Simulation summary

IrRhZnGa (F-43m, cubic), +1.5% (110) biaxial strain; hybrid DFT (HSE06); density of states within about 0.2 eV of the Fermi level 0.198 states/eV per atom; mean Fermi velocity 11.39 10⁵ m/s; energy relative to the unstrained cell 7.354 meV/atom; mean in-plane stress, positive in tension 5.621 GPa
Co2FeSi (Fm-3m); DFT (r2SCAN); density of states within about 0.2 eV of the Fermi level 0.180 states/eV per atom; mean Fermi velocity 8.861 10⁵ m/s; spin polarisation near the Fermi level 58.03 %; largest spin moment on one atom 3.131 μB; vs observed: ordered moment 2.6 μB (L2_1 full Heusler, for Fe, 300 K, XMCD at L2)
VGeSb (I4mm, tetragonal); DFT (PBEsol); density of states within about 0.2 eV of the Fermi level 0.597 states/eV per atom; mean Fermi velocity 3.559 10⁵ m/s; shear modulus (Hill average) 82.10 GPa; Young's modulus (Hill average) 200.7 GPa; elastic constant C11 226.2 GPa; elastic constant C12 83.18 GPa
WMoIrCo (Pmmm), on the lattice of WMoIrPt; r2SCAN+rVV10; density of states within about 0.2 eV of the Fermi level 0.682 states/eV per atom; mean Fermi velocity 4.771 10⁵ m/s; spin polarisation near the Fermi level -27.66 %; largest spin moment on one atom 1.163 μB
NbPd2 (Cmcm); DFT (r2SCAN); density of states within about 0.2 eV of the Fermi level 0.831 states/eV per atom; Drude plasma energy (mean over directions) 3.991 eV; resistivity times mean free path, ρλ (mean over directions) 11.66 10⁻¹⁶ Ω m²
Pt4AgTiCu4 (Pmmm, orthorhombic), -4.5% (100) biaxial strain; optB88-vdW; density of states within about 0.2 eV of the Fermi level 0.413 states/eV per atom; energy relative to the unstrained cell 34.24 meV/atom; mean in-plane stress, positive in tension -8.217 GPa
WMoRu5Cu (Amm2, orthorhombic); DFT (PBEsol); density of states within about 0.2 eV of the Fermi level 0.795 states/eV per atom; shear modulus (Hill average) 153.8 GPa; Young's modulus (Hill average) 396.7 GPa; Poisson's ratio (Hill average) 0.289; longitudinal speed of sound in a polycrystal 6.332 km/s; transverse speed of sound in a polycrystal 3.446 km/s
CoPt2NiSi2 (R3m), +1.5% biaxial strain in the (0001) plane; DFT (r2SCAN); density of states within about 0.2 eV of the Fermi level 0.330 states/eV per atom; energy relative to the unstrained cell 5.021 meV/atom; mean in-plane stress, positive in tension 3.764 GPa
Zn7Rh (Fm-3m); DFT (r2SCAN) (remark: doubtful); density of states within about 0.2 eV of the Fermi level 0.304 states/eV per atom
BaIrF6 (R-3m, rhombohedral), -0.75% (11-20) biaxial strain; DFT (LDA); density of states within about 0.2 eV of the Fermi level 0.951 states/eV per atom; spin polarisation near the Fermi level -92.14 %; largest spin moment on one atom 0.677 μB
SrLaAu2P2 (P-3m1, trigonal), ε_[11-20] = -1.2%, uniaxial; DFT (PBEsol); density of states within about 0.2 eV of the Fermi level 0.367 states/eV per atom; energy relative to the unstrained cell 1.421 meV/atom; uniaxial stress, positive in tension -1.704 GPa
LuRu2RhB2 (Cmmm); BLYP; density of states within about 0.2 eV of the Fermi level 0.555 states/eV per atom
BaCuAs2 (Cmcm, orthorhombic), -1.5% (001) biaxial strain; DFT (LDA); density of states within about 0.2 eV of the Fermi level 0.350 states/eV per atom
Ta3Nb5Pt2 (Amm2), +3.6% shear strain between [010] and [100]; SCAN+rVV10; density of states within about 0.2 eV of the Fermi level 0.971 states/eV per atom; energy relative to the unstrained cell 4.978 meV/atom; shear stress 2.880 GPa
Zr2Ni2Sn (Cmmm); hybrid DFT (HSE06); density of states within about 0.2 eV of the Fermi level 0.444 states/eV per atom
Ni3N (P-6m2, hexagonal); PBEsol+SOC; density of states within about 0.2 eV of the Fermi level 0.906 states/eV per atom; largest spin moment on one atom 0.520 μB; largest orbital moment on one atom, in size 0.061 μB
inverse perovskite Sc3InN, -3.6% strain along the [110] axis, no transverse cell relaxation; optB88-vdW; density of states within about 0.2 eV of the Fermi level 0.464 states/eV per atom; energy relative to the unstrained cell 17.51 meV/atom; uniaxial stress, positive in tension -9.027 GPa
D022 VNi3, +1.5% (001) biaxial strain; AM05; density of states within about 0.2 eV of the Fermi level 0.644 states/eV per atom; mean Fermi velocity 2.742 10⁵ m/s; energy relative to the unstrained cell 5.569 meV/atom; mean in-plane stress, positive in tension 4.995 GPa
Ti3AuN (Pm-3m, cubic), +2% (001) biaxial strain; r2SCAN+D3(BJ)-ATM; density of states within about 0.2 eV of the Fermi level 0.595 states/eV per atom; spin polarisation near the Fermi level 45.76 %; largest spin moment on one atom 0.306 μB; energy relative to the unstrained cell 8.148 meV/atom; mean in-plane stress, positive in tension 5.898 GPa
D022 VPd3; WC; density of states within about 0.2 eV of the Fermi level 0.845 states/eV per atom; mean Fermi velocity 2.880 10⁵ m/s; spin polarisation near the Fermi level 30.28 %; largest spin moment on one atom 0.508 μB
Ru2AuAl3 (P4/mmm, tetragonal), same cell size and shape as Ru2CuAl3; rSCAN; density of states within about 0.2 eV of the Fermi level 0.207 states/eV per atom
Mg4ZnAl (I422, tetragonal); BEEF-vdW; density of states within about 0.2 eV of the Fermi level 0.402 states/eV per atom
TiTaCo2Si2 (Amm2, orthorhombic); hybrid DFT (HSE06); density of states within about 0.2 eV of the Fermi level 0.366 states/eV per atom
ZrPtGeSi (Pmn21, orthorhombic); DFT (PBEsol); density of states within about 0.2 eV of the Fermi level 0.278 states/eV per atom
LaPd2Si (R-3m, rhombohedral), same cell size and shape as LaPd2Ga; DFT (LDA); density of states within about 0.2 eV of the Fermi level 0.575 states/eV per atom; mean Fermi velocity 5.199 10⁵ m/s
V2AgPd5 (I4/mmm), on the lattice of V2NiPd5; DFT (PBEsol); density of states within about 0.2 eV of the Fermi level 1.050 states/eV per atom; spin polarisation near the Fermi level 93.91 %; largest spin moment on one atom 1.621 μB
VCo3Al2 (P4/mmm, tetragonal), ε_[001] = +1.2%, uniaxial; PBEsol+SOC; density of states within about 0.2 eV of the Fermi level 0.765 states/eV per atom; largest spin moment on one atom 0.661 μB; largest orbital moment on one atom, in size 0.019 μB
WNbSi (Pmmn); WC; density of states within about 0.2 eV of the Fermi level 0.532 states/eV per atom
Ti2VAu (P4/mmm, tetragonal); rSCAN (remark: doubtful: the average over energy may be far from the value at the Fermi level itself, and can even change the other way); density of states within about 0.2 eV of the Fermi level 1.010 states/eV per atom
Mg3Sc3Zn2Al (P-62m, hexagonal), same cell size and shape as Mg3Y3Zn2Al; SCAN; density of states within about 0.2 eV of the Fermi level 0.616 states/eV per atom
Ta4CoSi (I422); GAM; density of states within about 0.2 eV of the Fermi level 0.914 states/eV per atom
NiTe2 (Pnnm, orthorhombic); DFT (PBEsol); density of states within about 0.2 eV of the Fermi level 0.603 states/eV per atom